Simulation summary

According to r²SCAN+rVV10, β-Li2BeSiO4 has a volume of 8.7 Å³/atom. In experiments on it, the volume is 8.88 Å³/atom (diffraction).
At the r²SCAN level, MnAl5 intermetallic [P-62m, No. 189] shows a net magnetic moment of 0.00 μB/atom.
According to r²SCAN, RhGe [Pnma] has a net magnetic moment of 0.00 μB/atom.
At the HSE level, YSb3S6 [P2_1/m, No. 11] shows a calculated band gap of 1.52 eV.
According to r²SCAN, Sc2TeSe2 [C2/m, No. 12] has a net magnetic moment of 0.00 μB/atom.
According to HSE, Ca2Ni3O8 [C2/m] has a calculated least direct gap of 2.72 eV.
According to r²SCAN, Ca3Al3N5 [P-1] has a volume of 13.2 Å³/atom.
According to r²SCAN, the (010) surface of TiCrMn [Amm2] has a surface energy of 2.14 J/m2.